DFT results

[PBEsol] InCuBa (P-6m2, no. 187): cell volume per atom = 28 Å³/atom
[r2SCAN0] Be2CdHgSe4 (I-4): cell volume per atom = 22 Å³/atom
[PBEsol] VW (R-3m), 4 + 4 superlattice: cell volume per atom = 14 Å³/atom
[r²SCAN] TaWMo4 (Cmmm), -3% biaxial strain in the (010) plane: cell volume per atom = 15 Å³/atom
[HSE06] Ti5MoAl2C4 (P-3m1): cell volume per atom = 12 Å³/atom
[HSE06] Ag2CsCl3 (Immm, no. 71): cell volume per atom = 29 Å³/atom
[r²SCAN] In3AlSb3As (Cm), -1% uniaxial strain along [100]: cell volume per atom = 32 Å³/atom
[r²SCAN] Ga2Ag2TeSe3 (C2, no. 5): cell volume per atom = 26 Å³/atom
[PBEsol] BaCaTi2O6 (R3): cell volume per atom = 13 Å³/atom
[LDA] ScKS2 (P-3m1, no. 164): cell volume per atom = 22 Å³/atom [experimental value: ScKS2 (R-3m): volume 22.76 Å³/atom (292 K, diffraction)]
[PBEsol] BaAl2O4 (C2): cell volume per atom = 15 Å³/atom [experimental value: BaAl2O4 (P6322): volume 14.82 Å³/atom (diffraction)]
[rigid-ion Morse (force field)] Ge3SiO8 (R-3): cell volume per atom = 9 Å³/atom
[PBEsol] zinc-blende gallium antimonide (F-43m, no. 216): cell volume per atom = 29 Å³/atom
[rMS-RPBEl] HfSiO4 (I-4m2): cell volume per atom = 23 Å³/atom [experimental value: HfSiO4 (I41/amd): volume 10.73 Å³/atom (diffraction)]
[mBEEF] GaAgHf (P-6m2, no. 187): cell volume per atom = 17 Å³/atom
[rVV10] Pd2GeO6 (C2/m, no. 12): cell volume per atom = 12 Å³/atom
[HSE06+D3(BJ)] PdSnTe3S (Cm, no. 8) (remark: doubtful): cell volume per atom = 24 Å³/atom
[PBEsol] RbCsBr2F2 (I4mm, no. 107), pressurized to 3 GPa: cell volume per atom = 25 Å³/atom
[LDA] Sn2NiBa (R-3m, no. 166): cell volume per atom = 25 Å³/atom
[LDA] BiCuTe (Pmn21, no. 31): cell volume per atom = 24 Å³/atom
[LDA] InTi2 (P63/mmc, no. 194): cell volume per atom = 17 Å³/atom
[LDA] Bi2Te3 (R-3c): cell volume per atom = 37 Å³/atom [experimental value: Bi2Te3 (R-3m): volume 33.95 Å³/atom (diffraction)]
[r²SCAN] Rb2GeSeTe (P21/m, no. 11): cell volume per atom = 41 Å³/atom
[LDA] Al4NAs2P (I-4): cell volume per atom = 18 Å³/atom
[r²SCAN] NaMnO2 (sodium manganese dioxide) (P2/c, no. 13): cell volume per atom = 11 Å³/atom [experimental value: NaMnO2 (C2/m): volume 10.70 Å³/atom (diffraction)]
[MACE-MPA-0 (machine-learned potential)] Pb5SSe2Te2 (R3m): cell volume per atom = 32 Å³/atom
[PBEsol] LuLaCa2 (P4mm, no. 99): cell volume per atom = 35 Å³/atom
[TM] 211 MAX phase AlZr2C: cell volume per atom = 17 Å³/atom
[rev-vdW-DF2] tungstenite (tungsten disulphide) (P63/mmc, no. 194), pressurized to 4 GPa: cell volume per atom = 17 Å³/atom [experimental value: WS2 (P63/mmc) at ambient pressure: volume 17.68 Å³/atom (diffraction)]
[WC] CsNa2BiBr6 (R3), +1.2% biaxial strain in the (0001) plane: cell volume per atom = 36 Å³/atom
[PET-OMat-S (machine-learned potential)] Pd2CuMg (P4/mmm, no. 123): cell volume per atom = 15 Å³/atom
[MS-B86bl] AlGa2InSb4 (Amm2, no. 38): cell volume per atom = 31 Å³/atom